Simulation summary

Within DFT-LDA, 2H-AgInO2 in P63/mmc (-3% biaxial strain in the (0001) plane, other dimensions held) is found to have a calculated smallest direct gap of 0.925 eV. Experimentally, unstrained AgInO2 (3-layer polytype, R-3m) has a smallest direct gap of 3.0 eV (powder, diffuse reflectance).

Ga2AlPAs2 in Cm, No. 8 (+2% biaxial strain in the (001) plane) was studied in DFT (PBE), where its calculated smallest direct gap equals 1.081 eV.

Within DFT (PBEsol), a 2D sheet of PdPtSe2S2 (+0.75% uniaxial strain along a shortest lattice vector) is found to have a calculated smallest direct gap of 1.383 eV.

A 2D sheet of SnSSe (+1% biaxial strain in its plane) was studied in HSE06@PBE, where its calculated smallest direct gap equals 2.159 eV.

Within DFT (PBEsol), ilmenite-type MnSnO3 in R-3 (at 6 GPa) (remark: doubtful: the gap is so narrow that the bands may be crossed or inverted) is found to have a calculated smallest direct gap of 0.082 eV.

Within PBE+D3(BJ), GeSiO4 in Cmmm, No. 65 is found to have a calculated smallest direct gap of 2.959 eV.

Within rSCAN, hafnium(IV) oxide in P42/nmc, No. 137 (-2% biaxial strain in the (001) plane) is found to have a calculated smallest direct gap of 5.376 eV. In experiments on unstrained HfO2 (phase not stated), the smallest direct gap is 5.9 eV.

CsKAgSbCl6 in F-43m, No. 216 was studied in HSE06@PBE, where its calculated smallest direct gap equals 3.323 eV.